PBEsol+D3(BJ) run on Ga2BP3 (space group Imm2, orthorhombic), -3% biaxial strain in the (001) plane finished: theoretical direct gap Eg,dir = 1.019 eV
PBEsol run on ordered Mg0.5Zn0.5O (space group P-4m2, tetragonal), at 5 GPa finished: theoretical direct gap Eg,dir = 1.991 eV; vs measured: Mg0.5Zn0.5O (alloy, P63mc): band gap 4.5 eV (film)
HSE06@PBE run on tin(IV) oxide (SnO2) (space group P6222, hexagonal) finished: theoretical direct gap Eg,dir = 3.529 eV; vs measured: SnO2 (P42/mnm): band gap 3.5 eV (approximate)
HSEsol run on ScPbPBr2 (space group P-6m2), on the lattice of ScPbPI2 finished: theoretical direct gap Eg,dir = 1.719 eV